Simulation summary

[HSE] Si2N2O (disilicon dinitride oxide) in Cmc21, #36: calculated band gap = 6.6 eV
[HSEsol] InTe in C2/m, (100) surface, 11.5 Å film: calculated band gap = 0.0 eV [lab value: bulk InTe (I4/mcm): band gap 0.22 eV (polycrystal, optical absorption)]
[HSEsol] cubic aluminum nitride in F-43m, #216: calculated band gap = 4.5 eV [lab value: band gap 5.34 eV (zinc blende, indirect)]
[optB88-vdW] PtGa4 in Ccce: calculated band gap = 0.0 eV